Calculated properties

Ba2YInSe5 in Cmc2_1, orthorhombic, +4.5% (001) biaxial strain
functional: DFT (r2SCAN)
d_max from Se to its first coordination shell: 3.010 angstrom
strain perpendicular to the (001) plane: -4.027 %

ZnTe (zinc telluride) in P6_222, hexagonal
functional: SCAN
calculated energy gap: 0.78 eV
measured: ZnTe (F-43m): band gap 2.26 eV (bulk)

TiBr2 (titanium dibromide), 2D form, uniaxial Δa/a_0 = +1.2%, with a the shortest lattice vector
functional: DFT (r2SCAN)
ionization potential (IP): 4.57 eV

Ga5AlN4P2 in Cm, monoclinic
functional: DFT-PBE
distance from gallium to the closest atom in its first coordination shell: 1.953 angstrom
d_max from Ga to its first coordination shell: 2.323 angstrom

CsRb3Se6 in Cm, monoclinic, -3% (001) biaxial strain
functional: DFT-PBEsol
d_max from Rb to its first coordination shell: 4.041 angstrom
strain perpendicular to the (001) plane: 3.046 %

HfZrTa2Se8 in P2/m, monoclinic, +4.5% (001) biaxial strain
functional: r2SCAN+D3(BJ)
density of electronic states g(E) within roughly 0.4 eV on either side of the Fermi level: 0.506 states/eV per atom
strain energy per atom: 42.69 meV per atom
⟨σ_∥⟩ (tension positive): 5.971 GPa

low quartz (silicon dioxide), -1.2% (0001) biaxial strain
functional: DFT (r2SCAN)
volume per atom: 12.4 Å^3/atom
measured: unstrained SiO2 (P3221): volume 12.56 Å³/atom (298 K, diffraction)

TiMoN2 in P-3m1, trigonal, +1% (0001) biaxial strain
functional: DFT-PBE
Fermi velocity averaged over the Fermi surface: 3.246 10⁵ m/s
strain energy per atom: 3.742 meV per atom
⟨σ_∥⟩ (tension positive): 5.907 GPa

WSeTe, 2D form, +2.4% in-plane biaxial strain
functional: Stillinger-Weber (force field)
strain energy per atom: 14.63 meV per atom
mean in-plane 2D stress (positive = tensile): 2.760 N/m

CuAu-ordered GaAlN2 in P-4m2, tetragonal
functional: DFT (LDA)
ρ: 4.845 g/cm³
average nearest-neighbor distance ⟨d_NN⟩: 1.896 angstrom
cell parameter a: 3.120 angstrom
cell parameter along the c axis: 4.391 angstrom
⟨d_NN⟩ (N site, 4-fold coordination): 1.908 angstrom

GaVCGe in P3m1, trigonal
functional: DFT-PBE
density of electronic states g(E) within roughly 0.2 eV on either side of the Fermi level: 0.562 states/eV per atom
spin polarization near the Fermi level: 5.29 %
maximum local spin moment: 1.163 Bohr magnetons

YSc3AlN5 in I4mm, tetragonal
functional: DFT-PBEsol
lowest optical phonon frequency at Γ (imaginary shown as negative): -169.8 cm^-1